Q: What does r2SCAN-L give for a neutral molybdenum vacancy defect (VMo) in TiTaWMo (F-43m, #216) (32-atom cell)?
A: The density of states within about 0.4 eV of the Fermi level is 1.237 states/eV per atom.

Q: What does MS2 give for a neutral rhodium vacancy defect (VRh) in RhPtNi₂Ge₂ (P4mm, #99) (24-atom cell)?
A: The density of states within about 0.4 eV of the Fermi level is 0.407 states/eV per atom.

Q: What does r2SCAN+SOC give for Au₈CuGe₂ (C2/m, #12)?
A: The density of states within about 0.4 eV of the Fermi level is 0.295 states/eV per atom.

Task: estimate the GGA-PBEsol result for MgLaNi4 (F-43m).
Answer: density of states within about 0.4 eV of the Fermi level 0.859 states/eV per atom

Q: What does HSE give for La₂HfRh₄Ge₃ (P-4m2, #115)?
A: The density of states within about 0.4 eV of the Fermi level is 0.405 states/eV per atom.

Task: estimate the OFR2 result for NdBi₂O₄I (P4/mmm, #123).
Answer: density of states within about 0.4 eV of the Fermi level 0.304 states/eV per atom, spin polarisation near the Fermi level 99.21 % and largest spin moment on one atom 2.263 μB

Q: What does r²SCAN give for a substitutional copper impurity at the palladium site (CuPd) (site 3 of 3) in Fe₆CoPd₃Ni₂ (P4mm, #99) (8.33% Cu)?
A: The density of states within about 0.4 eV of the Fermi level is 0.661 states/eV per atom, the spin polarisation near the Fermi level is -61.09 %, the net spin moment of the cell is 89.94 μB and the largest spin moment on one atom is 3.212 μB.

Q: What does GGA-PBEsol give for a neutral Mo vacancy in VMoMn4 (F-43m) (24-atom cell)?
A: The density of states within about 0.4 eV of the Fermi level is 1.365 states/eV per atom.

Task: estimate the optB88-vdW result for a substitutional aluminum impurity at the magnesium site (AlMg) (site 3 of 3) in Mg₅In (C2/m, #12) (1 in 45).
Answer: density of states within about 0.4 eV of the Fermi level 0.365 states/eV per atom

Task: estimate the GGA-PBEsol result for BaPdPb₃ (Fmm2, #42).
Answer: density of states within about 0.4 eV of the Fermi level 0.383 states/eV per atom

Q: What does r²SCAN give for a neutral nickel vacancy defect (VNi) in NiAg₂Al₃ (P-6m2, #187) (24-atom cell)?
A: The density of states within about 0.4 eV of the Fermi level is 0.276 states/eV per atom.

Q: What does rMS-RPBEl give for Ti substituting for V (6-fold site) in V3Mo3B4 (C2) (1 in 9)?
A: The density of states within about 0.4 eV of the Fermi level is 0.409 states/eV per atom.

Task: estimate the TM result for Zn substituting for Al (next to 6 Cu) in TiCu7Al5 (C2) (1 in 10).
Answer: density of states within about 0.4 eV of the Fermi level 0.381 states/eV per atom

Q: What does r2SCAN+SOC give for Ag3Au3Cu (Imm2)?
A: The density of states within about 0.4 eV of the Fermi level is 0.260 states/eV per atom.

Task: estimate the GGA-PBEsol result for a substitutional chromium impurity at the titanium site (CrTi) in ZrTi₂Pt₉ (P4/mmm, #123) (1 in 4) (remark: doubtful: the average over energy may be far from the value at the Fermi level itself, and can even change the other way).
Answer: density of states within about 0.4 eV of the Fermi level 0.512 states/eV per atom

Task: estimate the r²SCAN result for a neutral Ru vacancy in Ti2MoRu (P4/mmm) (32-atom cell).
Answer: density of states within about 0.4 eV of the Fermi level 0.929 states/eV per atom

Q: What does HISS give for D03 Fe3Ga (Fm-3m)?
A: The density of states within about 0.4 eV of the Fermi level is 0.351 states/eV per atom, the spin polarisation near the Fermi level is -42.37 % and the largest spin moment on one atom is 3.279 μB.
Measurements on it find an ordered moment of 1.7 μB (for Fe).

Task: estimate the r²SCAN result for Mn₃Fe₄Co (Pmm2, #25) (remark: doubtful: the cell isn't fully relaxed).
Answer: density of states within about 0.4 eV of the Fermi level 0.616 states/eV per atom, spin polarisation near the Fermi level -42.41 %, shear modulus (Hill average) 52.49 GPa, Young's modulus (Hill average) 140.2 GPa, highest zone-centre vibration of the computed cell 303.3 cm⁻¹ and largest spin moment on one atom 3.629 μB

Q: What does r2SCAN+SOC give for a neutral yttrium vacancy defect (VY) (next to 4 Cu, 3 Ga and 1 Zn) in Y₄Cu₂ZnGa (R-3m, #166) (32-atom cell)?
A: The density of states within about 0.4 eV of the Fermi level is 0.691 states/eV per atom.

Task: estimate the optB88-vdW result for Pt6Ge3Si (C2/m).
Answer: density of states within about 0.4 eV of the Fermi level 0.365 states/eV per atom

Q: What does HSE give for Ba₂SnSiGe₂ (Pc, #7)?
A: The density of states within about 0.4 eV of the Fermi level is 0.105 states/eV per atom.

Task: estimate the r2SCAN+SOC result for a substitutional silicon impurity at the gallium site (SiGa) in La₂GaAl₅ (Amm2, #38) (1 in 4).
Answer: density of states within about 0.4 eV of the Fermi level 0.294 states/eV per atom

Task: estimate the optB88-vdW result for PdIn (Pm-3m, #221).
Answer: density of states within about 0.4 eV of the Fermi level 0.371 states/eV per atom

Task: estimate the HSE result for TaWSe₄ (Pmma, #51).
Answer: density of states within about 0.4 eV of the Fermi level 0.330 states/eV per atom